DFT-PBE run on BaPbF2Br2 (R-3m, no. 166) finished: volume = 30 Å³ per atom
DFT-PBE run on TiVZn6 (P4/mmm, no. 123) finished: volume = 15 Å³ per atom
optB88-vdW run on WSSe (P-3m1, no. 164), +1.5% uniaxial strain along [11-20] finished: volume = 20 Å³ per atom
PET-OMat-S (machine-learned potential) run on ordered SrZr0.5Ti0.5O3 (P4/mmm, no. 123) finished: volume = 13 Å³ per atom
DFT-PBEsol run on ordered Sn0.25Ge1.75C (P3m1, no. 156) finished: volume = 16 Å³ per atom
MEAM (force field) run on FePd (R-3m) finished: volume = 14 Å³ per atom
SevenNet-l3i5 (machine-learned potential) run on LiNbO3 (C2/m, no. 12) finished: volume = 13 Å³ per atom [measured: LiNbO3 (R3c): volume 10.63 Å³/atom (293 K, diffraction)]
DFT-PBE run on Al4B3P7 (Cm, no. 8), +0.5% biaxial strain in the (001) plane finished: volume = 17 Å³ per atom